EuBi2O4Br (P4/mmm): theory against experiment

Lattice constant c. Calculations give 9.409 Å with GGA-PBE and 9.148 Å with GGA-PBEsol. Experiment gives 9.179 Å (powder X-ray diffraction).

Lattice constant a. Calculations give 3.949 Å with GGA-PBE and 3.892 Å with GGA-PBEsol. Measurements give 3.901 Å (diffraction).

Volume. Calculations give 18.35 Å³/atom with GGA-PBE, 18.47 Å³/atom with PET-OMat-S (machine-learned potential), 17.78 Å³/atom with r²SCAN and 18.42 Å³/atom with MACE-MPA-0 (machine-learned potential). In the lab it is 17.46 Å³/atom (diffraction).